First-principles data

formula	symmetry	system	functional	remark	result	experiment
GaAl$_2$As$_3$	Imm2	+1% (001) biaxial strain	GGA-PBEsol	doubtful	electron effective mass 0.08 m_e	-
AgAl	P-6m2	+1% (0001) biaxial strain	GGA-PBEsol	-	density of states within about 0.2 eV of the Fermi level 0.251 states/eV per atom; mean Fermi velocity 9.739 10⁵ m/s; energy relative to the unstrained cell 1.548 meV/atom; mean in-plane stress, positive in tension 1.333 GPa	-
karrooite (magnesium dititanate)	Cmcm	+1% (100) biaxial strain	SCAN	-	calculated smallest direct gap 3.313 eV	unstrained MgTi2O5 (Cmcm): band gap = 3.6 eV (298 K)
WMoS$_2$Se$_2$	-	two-dimensional structure, biaxial strain ε$_∥$ = +1.6%	Stillinger-Weber (force field)	without LO-TO splitting	highest zone-center phonon 485 cm-1	-
PbSiC2	R3m	-	GW (G0W0 from PBE)	-	calculated band gap 1.00 eV	-
layered perovskite Sr$_2$MoO$_4$	I4/mmm	uniaxial [100] strain of +2.4%	GGA-PBEsol	-	lattice constant c 12.74 Å; density 5.688 g/cm³; mean distance to the nearest neighbour 2.118 Å; shortest distance from Mo to its first shell of neighbours 1.933 Å; longest distance from Mo to its first shell of neighbours 2.084 Å; mean transverse strain -0.563 %	unstrained Sr2MoO4 (K2NiF4 type, tetragonal, I4/mmm): a = 3.917, c = 12.859 Å (powder X-ray diffraction)
Cu$_4$BN$_2$Cl	P4/mmm	-	PET-MAD-S 1.6 (machine-learned potential)	-	volume 12.0 Å³/atom	-
Ba$_4$P$_2$FCl	C2/m	-0.5% (010) biaxial strain	PET-MAD-S 1.6 (machine-learned potential)	-	volume 32.6 Å³/atom	-